First-principles data

- In3Au4Sb in Fmmm: r2SCAN DOS near E_F (about ±0.4 eV) 0.377 states/eV per atom
- Fe3PO7 in R3m, on the lattice of Ni3PO7: PBEsol DOS near E_F (about ±0.4 eV) 0.861 states/eV per atom, DOS spin polarization near E_F -39.11 %, max. atomic spin moment m_s 2.168 μB [measured: unstrained Fe3PO7 (rhombohedral, R3m): ordered moment 4.14 μB (for Fe, neutron powder diffraction)]
- CdPt2Mo in P4/mmm: r2SCAN DOS near E_F (about ±0.4 eV) 0.531 states/eV per atom
- BiAgPdBaSb in Pma2, at 1.5 GPa: PBEsol DOS near E_F (about ±0.4 eV) 0.383 states/eV per atom
- WVNbTaTe8 in Cm, +4.5% biaxial strain in the (100) plane, other dimensions held: r2SCAN+rVV10 DOS near E_F (about ±0.4 eV) 0.427 states/eV per atom, DOS spin polarization near E_F 1.81 %, max. atomic spin moment m_s 1.858 μB, strain energy 43.33 meV atom⁻¹, average in-plane stress (tensile positive) 5.209 GPa
- In2SnGeGa2Se6 in Amm2, +1.5% biaxial strain in the (001) plane: r2SCAN DOS near E_F (about ±0.4 eV) 0.372 states/eV per atom, strain energy 3.055 meV atom⁻¹, average in-plane stress (tensile positive) 1.260 GPa
- SiW2AlC2 in P63/mmc: PBEsol DOS near E_F (about ±0.4 eV) 0.409 states/eV per atom
- Sn3Ge2Si in P3m1: MS-PBEl DOS near E_F (about ±0.4 eV) 0.130 states/eV per atom
- TiNbRh6In4 in Fmmm: PBEsol (remark: doubtful: it relaxed to a cell whose proportions differ from the given one's by over 8%) DOS near E_F (about ±0.4 eV) 0.686 states/eV per atom
- Sn4S5Se2Te in P3m1, -1.5% uniaxial strain along [11-20]: r2SCAN+D3(BJ) DOS near E_F (about ±0.4 eV) 0.139 states/eV per atom, strain energy 1.875 meV atom⁻¹, uniaxial tensile stress (negative in compression) -1.512 GPa
- CaLi2AsP in Fmm2, Fmm2 order: rev-vdW-DF2 DOS near E_F (about ±0.4 eV) 0.172 states/eV per atom
- Mg6RhPt5 in Cmmm, -3% uniaxial strain along [010]: LDA (VWN) DOS near E_F (about ±0.4 eV) 0.267 states/eV per atom
- AgLa4S7 in C2/m, -1.2% biaxial strain in the (010) plane: r2SCAN (remark: doubtful: a missing or small moment may come from starting with too little spin, or none) DOS near E_F (about ±0.4 eV) 0.057 states/eV per atom
- CrLuO4 in C2/c, on the lattice of LuMoO4: PBEsol DOS near E_F (about ±0.4 eV) 0.344 states/eV per atom, DOS spin polarization near E_F 94.38 %, max. atomic spin moment m_s 0.939 μB
- FeIn2SnO6 in R-3, no spin: PBEsol DOS near E_F (about ±0.4 eV) 0.581 states/eV per atom, total energy with respect to the ferromagnetically initialised solution 488.5 meV per Fe atom
- MoNb10 in C2/m: HSE06 DOS near E_F (about ±0.4 eV) 1.002 states/eV per atom